PBE0@PBE gives SnGeF8 in C2/m (uniaxial ε_[010] = +2%, ε⊥ = 0) a theoretical smallest valence-to-conduction band gap at the same k-point of 6.675 eV.
PBE gives Sn4GeS3Te2 in R3m ((0001)-plane biaxial strain: +1%, cell clamped out of plane) (remark: doubtful: the gap is so narrow that the bands may be crossed or inverted) a theoretical smallest valence-to-conduction band gap at the same k-point of 0.257 eV.
PBE0@PBE gives CdCl2 in R-3m a theoretical smallest valence-to-conduction band gap at the same k-point of 5.681 eV. As measured, it has a band gap of 6.4 eV (single crystal, near-normal-incidence reflectance).
PBE gives CdZnSSe in Pmm2 (uniaxial ε_[010] = +3.6%, ε⊥ = 0) a theoretical smallest valence-to-conduction band gap at the same k-point of 0.811 eV. In experiments on Cd0.5Zn0.5S0.5Se0.5 (wurtzite, P63mc), the band gap is 2.43 eV (film, 300 K, optical transmission).
HSE06+D3(BJ) gives AsGaSe2Te in Cm (in the unit cell of SbGaSe2Te) a theoretical smallest valence-to-conduction band gap at the same k-point of 0.620 eV.
HSE06 gives Hf3SnO8 in I-42m a theoretical smallest valence-to-conduction band gap at the same k-point of 5.507 eV.
PBE gives wurtzite GaP (+5.4% shear deformation between [0001] and [11-20]) a theoretical smallest valence-to-conduction band gap at the same k-point of 1.290 eV. Experimentally, GaP (P63mc) has a band gap of 2.19 eV (nanostructure, film, 10 K, photoluminescence excitation).
PBE predicts that monoclinic ZrO2 in P21/c ((100)-plane biaxial strain: +1.6%, cell clamped out of plane) has a theoretical smallest valence-to-conduction band gap at the same k-point of 3.702 eV. Experiment gives unstrained ZrO2 (monoclinic, P21/c) a smallest direct gap of 5.3 eV (electron energy loss spectroscopy).